Calculated properties

Formula	Space group	Case	Functional	Remark	Result	observed
ordered Hf₀.₅Zr₀.₂₅Ti₀.₂₅Se₂	-	S(Se) center (site 2 of 4) in a sheet, site fraction 1/16	TASK	-	calculated widest DOS gap near the Fermi level EF 0.932 eV; calculated occupied-unoccupied gap 0.932 eV	-
CuInCl₄	I4̄, No. 82	-	LAK	-	calculated widest DOS gap near the Fermi level EF 1.534 eV; calculated occupied-unoccupied gap 1.534 eV	-
ordered In₀.₇₅Ga₀.₂₅Se	P6̄m2, No. 187	-	DSH	-	calculated widest DOS gap near the Fermi level EF 1.628 eV; calculated occupied-unoccupied gap 1.628 eV	-
ordered AlP₀.₄Sb₀.₆	Imm2, No. 44	Sb(Al) (q = 0) center (next to 4 Sb), supercell size: 30 atoms	B3LYP	doubtful	calculated widest DOS gap near the Fermi level EF 0.717 eV; calculated occupied-unoccupied gap 0.717 eV	-
B5N2PAs2	Cm	neutral N vacancy (site 1 of 2), 30-atom cell	evGW0@r2SCAN	-	calculated widest DOS gap near the Fermi level EF 0.550 eV; calculated occupied-unoccupied gap 0.494 eV	-
ordered Ga₀.₇₅Al₀.₂₅P₀.₅As₀.₅	Pm, No. 6	Si(Ga) center (site 3 of 3), 8.33% Si doping	HSE06	-	calculated widest DOS gap near the Fermi level EF 1.910 eV; calculated occupied-unoccupied gap 0.000 eV	-
Ba2ScBiO6	R-3	neutral Ba vacancy, 30-atom cell	PBEsol	doubtful: the moment doesn't fit the electron count, so bands are partly filled on this k-mesh	calculated widest DOS gap near the Fermi level EF 1.805 eV; calculated occupied-unoccupied gap 0.000 eV	-
Pb₂TeO₅	P1̄, No. 2	-	HSE06	-	calculated widest DOS gap near the Fermi level EF 2.934 eV; calculated occupied-unoccupied gap 2.934 eV	-
ordered Ba₀.₈Ca₀.₂F₂	I4/m, No. 87	Ca(Ba) (q = 0) center, supercell size: 30 atoms	HSE06	-	calculated widest DOS gap near the Fermi level EF 8.473 eV; calculated occupied-unoccupied gap 8.473 eV	-
AgRhF4	Cmmm	Pd substituting for Rh, 12.5% Pd	HSE06	doubtful	calculated widest DOS gap near the Fermi level EF 1.148 eV	-
Cu₃GaAl₂Se₆	C2, No. 5	Co(Al) center (site 1 of 3), site fraction 1/8	GAM	doubtful: the moment doesn't fit the electron count, so bands are partly filled on this k-mesh	calculated widest DOS gap near the Fermi level EF 0.352 eV; calculated occupied-unoccupied gap 0.000 eV	-
ilmenite-type MgGeO₃	R3̄, No. 148	Zn(Ge) center, site fraction 1/8	r²SCAN	-	calculated widest DOS gap near the Fermi level EF 3.984 eV; calculated occupied-unoccupied gap 0.717 eV	undoped MgGeO3 (Pbca): optical gap 5.68 eV (polycrystal, 295 K, diffuse reflectance)
MgBeSe2	I-42d	Sb substituting for Se, 1 in 16	HSE06	-	calculated widest DOS gap near the Fermi level EF 1.472 eV; calculated occupied-unoccupied gap 0.777 eV; net magnetic moment of the simulation cell (spin only) 1 Bohr magnetons; maximum spin magnetic moment on a single atom 0.467 Bohr magnetons	-
LaTaN2O	Pbcm	neutral La vacancy, 40-atom cell	r2SCAN+D3(BJ)	-	calculated widest DOS gap near the Fermi level EF 1.195 eV; calculated occupied-unoccupied gap 0.000 eV	undoped LaTaN2O (perovskite): optical gap 2.0 eV (powder, from absorption onset wavelength, diffuse reflectance)
RbHg₂F₅	Immm, No. 71	-	BEEF-vdW	-	calculated widest DOS gap near the Fermi level EF 1.749 eV; calculated occupied-unoccupied gap 1.749 eV	-
Sc₂In₃GaN₆	C2/m, No. 12	-	PBE0	-	calculated widest DOS gap near the Fermi level EF 2.139 eV; calculated occupied-unoccupied gap 2.139 eV	-
Sb₂SeTe₂	P1̄, No. 2	Se(Te) (q = 0) center (site 3 of 3), supercell size: 30 atoms	HISS+SOC	-	calculated widest DOS gap near the Fermi level EF 0.285 eV; calculated occupied-unoccupied gap 0.285 eV	undoped Sb2SeTe2 (alloy, R-3m): band gap 0.38 eV (4.2 K, infrared transmission)
Ga20SnP15Sb6	Cm	-	PBE0	-	calculated widest DOS gap near the Fermi level EF 0.225 eV; calculated occupied-unoccupied gap 0.000 eV	-
Cs3K2AgSb2	R-3m	-	B3LYP	-	calculated widest DOS gap near the Fermi level EF 1.770 eV; calculated occupied-unoccupied gap 1.770 eV	-
Pb₇Se₃Te₄	Cm, No. 8	-	PBEsol	-	calculated widest DOS gap near the Fermi level EF 0.414 eV; calculated occupied-unoccupied gap 0.414 eV	-
ordered W₀.₇₅Mo₀.₂₅S₀.₇₅Se₁.₂₅	P3m1, No. 156	V(S) (q = 0) center (site 3 of 3), supercell size: 36 atoms	rev-vdW-DF2	-	calculated widest DOS gap near the Fermi level EF 0.312 eV; calculated occupied-unoccupied gap 0.044 eV	-
ZnC₄H₄O₄	C2, No. 5	-	r2SCAN+D4	-	calculated widest DOS gap near the Fermi level EF 5.494 eV; calculated occupied-unoccupied gap 5.494 eV	-
ordered In₀.₃₇₅Ga₀.₃₇₅Al₀.₂₅P	P4̄, No. 81	P(Ga) (q = 0) center (site 2 of 2), supercell size: 32 atoms	r²SCAN	doubtful	calculated widest DOS gap near the Fermi level EF 0.587 eV	-
γ-Y₂Si₂O₇	P2₁/c, No. 14	-	SCAN0	-	calculated widest DOS gap near the Fermi level EF 7.756 eV; calculated occupied-unoccupied gap 7.756 eV	-